Calculated properties

formula; space group; system; lab value; functional; result
trigonal BeZn5Se6; P3m1, #156; -; -; PET-MAD-S 1.6 (machine-learned potential); "shear modulus (VRH average) 31.31 GPa; Hill-averaged Young's modulus 80.43 GPa; single-crystal elastic constant C11 104.4 GPa; single-crystal elastic constant C12 44.05 GPa; single-crystal elastic constant C13 33.31 GPa; single-crystal elastic constant C33 130.8 GPa"
CuAu-ordered Ga0.5Al0.5As; P-4m2, #115; 2 GPa; -; DFT-PBEsol; "cell parameter a 3.979 Å; unit cell dimension c 5.613 Å; crystallographic density D_x 4.607 g/cm3; mean nearest-neighbour distance 2.435 Å; shortest center-to-vertex distance in the As coordination polyhedron 2.435 Å; maximum distance from As to its first-shell neighbors 2.435 Å"
orthorhombic MgHg3SeTe3; Amm2, #38; -; -; PET-OMat-S (machine-learned potential); ΔE_f -0.34 eV per atom
HfPb2GeO8; Cmm2; -; -; DSH; calculated E_gap 2.58 eV
Ba2CuO2F2; I4/mmm; -; -; SevenNet-l3i5 (machine-learned potential); "single-crystal elastic constant C44 25.37 GPa; VRH Poisson's ratio 0.296; polycrystalline longitudinal elastic wave velocity v_l 4.599 km s⁻¹; shear sound speed (polycrystalline) 2.477 km s⁻¹; Debye temperature from elastic wave velocities 323.1 K"
tetragonal CoNiAl2; P4/mmm, #123; using the CoNiZn2 cell parameters; -; DFT-HSE06; lowest optical phonon frequency at Γ (imaginary shown as negative) 129.6 1/cm
orthorhombic SiO2 (silica); Ibam, #72; -; SiO2 (P3121): volume = 12.58 Å³/atom (diffraction); vdW-DF-cx; atomic volume 12.2 Å3/atom
B20 nickel monosilicide; P213, #198; -; -; DFT (LDA); density of electronic states g(E) within roughly 0.2 eV on either side of the Fermi level 0.325 states/eV per atom
tetragonal VW3; P4/mmm, #123; -; -; DFT-HSE06; K_0 301 GPa
NbRhSn; F-43m; +1.5% uniaxial strain along [111], other dimensions held; -; r²SCANh; calculated lowest direct band-gap energy E_dir 1.571 eV
HgZn3SeTe3; R3m; -; -; DFT-HSE06; atomic volume 29.0 Å3/atom
Hg8S7Se; P3m1; -; -; Stillinger-Weber (force field); "shear modulus (VRH average) 23.43 GPa; Hill-averaged Young's modulus 62.87 GPa; single-crystal elastic constant C11 99.31 GPa; single-crystal elastic constant C12 52.15 GPa; single-crystal elastic constant C13 47.16 GPa; single-crystal elastic constant C33 103.9 GPa"
cubic SrCaAuSb; F-43m, #216; -; -; DFT-HSE06; lowest optical phonon frequency at Γ (imaginary shown as negative) 47.00 1/cm
tetragonal WRu3Al2; P4/mmm, #123; (100) plane strained biaxially by +2%; -; optB88-vdW; atomic volume 14.3 Å3/atom
GaAlSSe2; Cc; -3% biaxial strain in the (001) plane; -; DFT (LDA); atomic volume 21.6 Å3/atom
ZrTiSb; P4/nmm; -; -; OFR2; density of electronic states g(E) within roughly 0.2 eV on either side of the Fermi level 0.688 states/eV per atom